La2NiCoO6 [P2_1/c] was studied in r2SCAN+U, where its maximum local moment m_max equals 1.54 μB, its J_s equals 0.30 T and its energy by which FM order is favored over the best competing order equals 48 meV per magnetic atom.
Within r2SCAN+DMFT at 600 K with a fixed double counting, paramagnetic, TiCo2Be [P4/mmm] is found to have a DMFT spectral gap in the paramagnetic state of 0.0 eV, an effective mass enhancement from dynamical mean-field theory of 1.39, a Sommerfeld constant per formula unit calculated within DMFT of 4.5 mJ/(mol K²), a maximum root-mean-square z component of the instantaneous local moment in DMFT of 1.58 μB and a largest screened local moment along one axis from paramagnetic DMFT of 0.11 μB.
Within r2SCAN+U, NaFe4In5Mo6O32 [P1] is found to have a calculated smallest direct band-gap energy E_g,dir of 1.94 eV.
Within a study of an altermagnet's splitting in HSE06 (with r2SCAN+U's k-mesh correction), orthorhombic perovskite CaMnO3 (remark: from a coarse k-mesh) is found to have a HSE06-calculated average altermagnetic (AM) splitting of opposite-spin bands of 0.023 eV.
Within PBEsol, a (3 1 1)-oriented ZnGa2S4 surface [Fd-3m] is found to have a γ_surf of 0.46 J m-2.
Within r2SCAN, Sc2B3N5 [P21/c] is found to have a density of 3.26 g/cc, a formation energy with respect to competing phases of 72 meV atom⁻¹ and an energy of cohesion of 6.68 eV/atom.
Th2COTe [P3m1] was studied in HSE06, where its calculated smallest direct band-gap energy E_g,dir equals 2.05 eV.
Within r2SCAN, WFe3Co8Ga4 [P4/mmm] is found to have a density of 9.67 g/cc, a formation energy with respect to competing phases of 54 meV atom⁻¹, an energy of cohesion of 4.61 eV/atom and a density of states at the Fermi level of 0.29 per eV per atom.
In experiments on LiBO2 (P21/c), the optical gap is 7.56 eV (vacuum-UV transmission cutoff). LiBO2 [Cc] was studied in GW (G0W0 from r2SCAN), where its calculated VBM–CBM gap equals 11.77 eV.
NbNi2As3 [Pmmn] was studied in r2SCAN+rVV10, where its average volume per atom equals 14.6 Å³ per atom.
CrRuO4 [P2_1/c] was studied in r2SCAN, where its bulk modulus equals 227 GPa.
a (0001)-oriented HfTaFe6 surface [P-6m2] was studied in r2SCAN, where its γ_surf equals 2.26 J m-2.
NbFeB2 [Pnma] was studied in r2SCAN, where its E_f equals -0.59 eV/atom.
Within r2SCAN, Gd2Hf2O7 [Fd-3m] is found to have a magnetic moment of 0.00 μB/atom.
Measurements on AgP3 (phase not stated) find a formation enthalpy of -16.5 kcal/mol (298 K). Within r2SCAN+rVV10, AgP3 [I-42d] (no spin) is found to have an E_f of 0.09 eV/atom.
Ga2MoSe6 [P1] was studied in r2SCAN+rVV10, where its E_f equals -0.58 eV/atom.